DFT results

KFeCrF6 [No. 74]
functional: PBE+U
cell length a: 7.226 angstrom
lattice parameter b: 7.506 angstrom
unit-cell edge length c: 10.60 angstrom

MnCo3Ni [No. 160], under 6 GPa pressure
functional: DFT (PBEsol)
cell length a: 2.417 angstrom
unit-cell edge length c: 29.74 angstrom
D_calc: 9.613 g/cc
mean nearest-neighbour distance: 2.393 angstrom
shortest center-to-vertex distance in the Co coordination polyhedron: 2.376 angstrom
maximum first-shell bond length around cobalt: 2.456 angstrom

HfSnPtSe6 [No. 156]
functional: PBE+D3(BJ)
cell length a: 3.766 angstrom
unit-cell edge length c: 17.11 angstrom
D_calc: 7.637 g/cc
mean nearest-neighbour distance: 2.637 angstrom
shortest center-to-vertex distance in the Se coordination polyhedron: 2.523 angstrom
maximum first-shell bond length around selenium: 2.715 angstrom

Ba2ZrTiO6 [P4/mmm]
functional: DFT (PBE)
cell length a: 5.823 angstrom
unit-cell edge length c: 4.154 angstrom
D_calc: 6.009 g/cc
mean nearest-neighbour distance: 2.203 angstrom
shortest center-to-vertex distance in the O coordination polyhedron: 1.995 angstrom
maximum first-shell bond length around oxygen: 2.122 angstrom

CdCoO2 [No. 115], under uniaxial strain of -0.5% in the [110] direction
functional: DFT (PBEsol)
cell length a: 3.338 angstrom
unit-cell edge length c: 4.824 angstrom
D_calc: 6.282 g/cc
mean nearest-neighbour distance: 1.998 angstrom
shortest center-to-vertex distance in the Cd coordination polyhedron: 2.211 angstrom
maximum first-shell bond length around cadmium: 2.211 angstrom

Al2PAs [No. 115]
functional: DFT (PBE)
cell length a: 3.975 angstrom
unit-cell edge length c: 11.22 angstrom
D_calc: 2.995 g/cc
mean nearest-neighbour distance: 2.425 angstrom

beta-yttrium disilicate [No. 12]
functional: DFT (PBE)
cell length a: 6.917 angstrom
lattice parameter b: 9.065 angstrom
unit-cell edge length c: 4.780 angstrom
D_calc: 3.919 g/cc
mean nearest-neighbour distance: 1.755 angstrom
conventional unit cell angle β: 102.0 °
experimental value: a = 6.9, b = 8.98, c = 4.72 Å (on the paper's own axes), density = 4.05 g/cm³ (keiviite, monoclinic, thortveitite group)

IrCo3 [No. 65], (001) in-plane biaxial strain of +3%
functional: DFT (PBEsol)
cell length a: 5.216 angstrom
lattice parameter b: 7.288 angstrom
unit-cell edge length c: 2.520 angstrom
D_calc: 12.79 g/cc
mean nearest-neighbour distance: 2.520 angstrom
shortest center-to-vertex distance in the Ir coordination polyhedron: 2.520 angstrom

Re3MoO12 [No. 107], under 6 GPa pressure
functional: DFT (PBEsol)
cell length a: 7.447 angstrom
unit-cell edge length c: 7.449 angstrom
D_calc: 6.805 g/cc
mean nearest-neighbour distance: 1.852 angstrom
mean radius of the first coordination shell around the rhenium site: 1.856 angstrom

TaNbC2 [No. 174], (0001) in-plane biaxial strain of +1.2%
functional: DFT (PBEsol)
cell length a: 5.309 angstrom
unit-cell edge length c: 5.946 angstrom
D_calc: 10.22 g/cc
mean nearest-neighbour distance: 2.158 angstrom
shortest center-to-vertex distance in the C coordination polyhedron: 2.138 angstrom
maximum first-shell bond length around carbon: 2.209 angstrom

TiPtSi2 [Pmn21], -0.75% biaxial strain in the (001) plane
functional: DFT (PBE)
cell length a: 4.012 angstrom
lattice parameter b: 5.615 angstrom
unit-cell edge length c: 5.149 angstrom
D_calc: 8.564 g/cc
mean nearest-neighbour distance: 2.555 angstrom
shortest center-to-vertex distance in the Ti coordination polyhedron: 2.632 angstrom

InGa4As5 [No. 44], (001) in-plane biaxial strain of +1%
functional: DFT (PBE)
cell length a: 4.167 angstrom
lattice parameter b: 20.85 angstrom
unit-cell edge length c: 5.782 angstrom
D_calc: 5.078 g/cc
mean nearest-neighbour distance: 2.514 angstrom
shortest center-to-vertex distance in the In coordination polyhedron: 2.636 angstrom